PBE+D3(BJ) gives BiIn2Sb (P4mm) (at 3 GPa) a mean atomic volume of 26.7 A^3/atom. GGA-PBE gives IrRuSi4 (R-3m) (+0.5% biaxial strain in the (0001) plane) a mean atomic volume of 15.5 A^3/atom. GGA-PBEsol predicts that Ba2BrCuO2 (R-3m) has a mean atomic volume of 25.8 A^3/atom. As measured, it has a volume of 25.94 Å³/atom (diffraction). GGA-PBE gives AlHf4N3 (P6_3/mmc) (+1.5% biaxial strain in the (0001) plane) a mean atomic volume of 14.0 A^3/atom. PET-OMat-S (machine-learned potential) predicts that TiNbRu4Al2 (R-3m) (+1% biaxial strain in the (0001) plane) has a mean atomic volume of 14.7 A^3/atom. GGA-PBE predicts that ordered Mg0.4Cd0.6O (I-4m2) (at 12 GPa) has a mean atomic volume of 13.6 A^3/atom. PET-OMat-S (machine-learned potential) gives AsNbSi (P4/nmm) a mean atomic volume of 16.4 A^3/atom. In the lab, it shows a volume of 16.04 Å³/atom (diffraction). PET-OMat-S (machine-learned potential) predicts that kesterite Cu2MgS4Sn has a mean atomic volume of 21.0 A^3/atom. GGA-PBEsol gives Ga2Hg2Mn (Fmmm) (-1.2% biaxial strain in the (001) plane) (remark: not the ground state) a mean atomic volume of 19.4 A^3/atom. revPBE predicts that cubic O2Zr (Fm-3m) has a mean atomic volume of 11.2 A^3/atom. Experiment gives it a volume of 11.34 Å³/atom (diffraction). GGA-PBE predicts that Lu2Si2O7 (C2/m) (remark: doubtful) has a mean atomic volume of 12.9 A^3/atom. As measured, Lu2Si2O7 (C2/m) has a volume of 12.51 Å³/atom (293 K, diffraction). r²SCAN predicts that WN2 (P-6m2) has a mean atomic volume of 9.5 A^3/atom. In the lab, WN2 (R-3m) shows a volume of 13.18 Å³/atom (diffraction). PET-OMat-S (machine-learned potential) gives Ge3Ni3PtSi (Pm) (-1.6% biaxial strain in the (001) plane) a mean atomic volume of 14.0 A^3/atom. GGA-PBEsol gives As2PbSi (R3m) a mean atomic volume of 26.6 A^3/atom. PET-OMat-S (machine-learned potential) predicts that Ag2NiRu (P4/mmm) has a mean atomic volume of 15.0 A^3/atom. rev-vdW-DF2 gives GeO2Zn (Cm) a mean atomic volume of 13.3 A^3/atom. PET-OMat-S (machine-learned potential) predicts that HfN5Nb2Zr2 (Immm) (+2% biaxial strain in the (001) plane) has a mean atomic volume of 11.9 A^3/atom. PET-OMat-S (machine-learned potential) gives ordered ZrGe0.5Si1.5 (C2) a mean atomic volume of 17.2 A^3/atom. MACE-MPA-0 (machine-learned potential) gives Nb3Mo3C4 (P4mm) (+0.8% biaxial strain in the (001) plane) a mean atomic volume of 12.5 A^3/atom. LDA gives Cu3AsSe4 (I-42m) (+1% biaxial strain in the (001) plane) a mean atomic volume of 20.6 A^3/atom. MACE-MPA-0 (machine-learned potential) gives GaP (R-3m) a mean atomic volume of 20.6 A^3/atom. In the lab, GaP (F-43m) shows a volume of 20.24 Å³/atom (diffraction). LDA gives CoPdTe4 (P2/m) (-2.4% biaxial strain in the (001) plane) a mean atomic volume of 21.6 A^3/atom. CHGNet 0.3.0 (machine-learned potential) predicts that AlCo2Fe (Fm-3m) (+1.5% uniaxial strain along [001]) has a mean atomic volume of 11.6 A^3/atom. GGA-PBEsol gives AlGaInN3 (Cmc2_1) (at 5 GPa) a mean atomic volume of 12.0 A^3/atom. SCAN predicts that IrMoPtW (Pmm2) (-1% uniaxial strain along [001]) has a mean atomic volume of 14.4 A^3/atom. PET-OMat-S (machine-learned potential) predicts that InAlPSb (Pmm2) has a mean atomic volume of 22.4 A^3/atom. GGA-PBEsol predicts that CoS3Sb (P4mm) (at 2.5 GPa) has a mean atomic volume of 17.9 A^3/atom. PET-OMat-S (machine-learned potential) gives PtFeNi6 (Fm-3m) (-0.75% biaxial strain in the (001) plane) a mean atomic volume of 11.5 A^3/atom. GGA-PBEsol predicts that Al2Ga3InP6 (P3m1) has a mean atomic volume of 21.0 A^3/atom. LDA predicts that Ca2O6SnTa (P4/mmm) (at 2.5 GPa) has a mean atomic volume of 12.5 A^3/atom. MACE-MPA-0 (machine-learned potential) gives Pb2Zr7O16 (R-3) a mean atomic volume of 13.3 A^3/atom. PET-MAD-S 1.6 (machine-learned potential) predicts that Li8HfO6 (R-3) (at 2.5 GPa) has a mean atomic volume of 8.6 A^3/atom.